Computed values

1. (1 0 0) ThCr2Si2-type LaPd2As2 surface, 6.5 Å film: PBE calculated VBM–CBM gap 0.00 eV; vs measured: bulk LaPd2As2 (ThCr2Si2 type, collapsed tetragonal, I4/mmm): band gap = 0 eV (a metal, no gap)
2. monoclinic YCBr (space group C2/m, No. 12), 2D sheet, 1 layer: vdW-DF-cx calculated VBM–CBM gap 0.00 eV; vs measured: bulk YCBr (C2/m): band gap = 0 eV (a metal, no gap)
3. (10-11) rhombohedral As3P surface (space group R-3m, No. 166), 21.7 Å film: HSEsol calculated VBM–CBM gap 0.00 eV
4. (0 1 0) orthorhombic GaAl2P2As surface (space group Imm2, No. 44), 3.9 Å film: HSE06@PBE calculated VBM–CBM gap 2.84 eV
5. Ca-Mg-Bi compound CaMg2Bi2, thin film exposing the (11-20) face, about 10 Å thick, with As for the outermost Bi: HSE06 calculated VBM–CBM gap 1.13 eV
6. (1 0 0) tetragonal ZrO2 surface, 5.4 Å film: HSE06@PBE calculated VBM–CBM gap 4.41 eV; vs measured: bulk ZrO2 (tetragonal, P42/nmc): band gap = 5.8 eV
7. (0 0 1) monoclinic palladium nickel silicide PdNiSi2 surface (space group P21/m, No. 11), 5.9 Å film: PBE calculated VBM–CBM gap 0.00 eV
8. (0 1 0) orthorhombic yttrium scandium indium nitride YSc3InN5 surface (space group Imm2, No. 44), 4.6 Å film: PBEsol calculated VBM–CBM gap 1.00 eV
9. orthorhombic ordered Ga0.2Al0.8Sb (space group Imm2, No. 44): PBE0@PBE calculated VBM–CBM gap 2.12 eV; vs measured: Ga0.2Al0.8Sb (alloy, F-43m): band gap = 1.49 eV (300 K, cast ingot, p-type 8.6e17 to 2.8e18 cm-3, optical)
10. Bi3SbS6, sheet: PBEsol calculated VBM–CBM gap 0.79 eV
11. (1 0 0) MnP-type NiSi surface (space group Pnma, No. 62), 10.4 Å film: PBEsol calculated VBM–CBM gap 0.00 eV; vs measured: bulk NiSi (Pnma): band gap = 0 eV (a metal, no gap)
12. C (space group Fd-3m): PBE0@PBE calculated VBM–CBM gap 5.89 eV; vs measured: band gap = 5.4 eV (diamond, 0 K)
13. 3R-NbS2, 2D sheet, 1 layer: r²SCAN calculated VBM–CBM gap 0.00 eV; vs measured: bulk NbS2 (2H, P63/mmc): band gap = 0 eV (a metal, no gap)
14. rhombohedral lanthanum yttrium nitride LaY4N5 (space group R-3m, No. 166): r²SCAN+rVV10 calculated VBM–CBM gap 0.50 eV
15. (11-20) rhombohedral ordered Cd0.5Zn0.5S surface (space group R3m, No. 160), 8.0 Å film: WC calculated VBM–CBM gap 2.20 eV
16. (0 1 0) orthorhombic ordered Hf0.5Ti1.5N surface (space group Amm2, No. 38), 13.9 Å film: PBE calculated VBM–CBM gap 0.00 eV